DFT results

[r2SCAN+D3(BJ)-ATM] Li2O in Pnma, +2.4% biaxial strain in the (001) plane: lowest optical phonon at the zone centre (negative if imaginary) = 162.8 cm⁻¹, mean electronic relative permittivity = 2.870, long-wavelength refractive index (mean over directions) = 1.694 [lab value: unstrained Li2O (Fm-3m): electronic permittivity = 2.68 (infrared reflectivity); unstrained Li2O (antifluorite (C1), Fm-3m): refractive index = 1.644 (at 589 nm)]
[MACE-MPA-0 (machine-learned potential)] beta-Ti3Au in Pm-3n: lowest optical phonon at the zone centre (negative if imaginary) = 98.30 cm⁻¹